crystal, symmetry, experiment, functional, cell volume per atom [Å3/atom]
Na2Cu(SO4)2·6H2O, P21/c, "volume = 10.97 Å³/atom (291 K, diffraction)", r2SCAN+U, 9.6
EuLiO6PoSr, #7, -, r²SCAN, 13.2